Formula, Symmetry, System, Method, Ionisation energy [eV], experiment
NiMnIn2O6, P21/c, "(111) surface, ending in 3 O over O, from the bulk band edges", r2SCAN+U, 6.6, -
HgCdTe2, P3m1, "(11-20) surface, ending in HgCdTe2 over HgCdTe2, from the bulk band edges", r2SCAN+rVV10, 5.2, -
thortveitite-type Mn2As2O7(001), -, "half a layer of Mn termination above 2 O, from the bulk band edges", HSE, 7.2, -
C13H13AgN4O3S(10-1), P-1, "2 H termination above C2H and C3H, from the bulk band edges", r2SCAN+rVV10, 5.1, -
RbCrO3Cl(10-1), P2_1/c, "Cl termination above half a layer of O and CrO, from the bulk band edges", r²SCAN, 7.9, -
LaAsO4(001), I4_1/a, "2 O termination above LaAs, from the bulk band edges", HSE, 8.3, -
SrSnO3, Imma, "(101) surface, ending in Sr2O2 over O, from the bulk band edges", HSE, 5.2, "SrSnO3 (Pnma): ionisation energy = 7.923 eV (film, 11 nm, in situ UPS)"
Mg2SnSiP4(101), I-4, "half a layer of P termination above Mg, from the bulk band edges", r²SCAN, 5.3, -
ordered CaSe0.8S0.2(001), Immm, "half a layer of CaSe termination above CaSe, CaSe and CaSe, from the bulk band edges", HSE, 5.3, -
PbSe2, C2/m, "(110) surface, ending in Se over Pb, from the bulk band edges", HSE, 5.5, -
tetragonal AgInSe2(101), -, "Ag termination above Se and Ag, from the bulk band edges", r2SCAN+rVV10, 5.5, -
NaCl-type BaO(210), -, "BaO termination above BaO, from the bulk band edges", HSE, 3.7, BaO (Fm-3m): ionisation energy = 5 eV (photoemission threshold)
SrTiO3(110), P4mm, "half a layer of O termination above SrTiO, from the bulk band edges", r²SCAN, 6.3, "SrTiO3 (cubic perovskite, Pm-3m): ionisation energy = 7.5 eV ((001) face, photoelectron spectroscopy)"
SrGa2O4(100), Ama2, "GaO termination above O, from the bulk band edges", r²SCAN, 8.2, -
La3SbO3(100), C2/m, "O termination above La2Sb, from the bulk band edges", HSE, 2.8, -
β-Ga2Se3(010), -, "Se termination above GaSe, from the bulk band edges", HSE, 5.9, -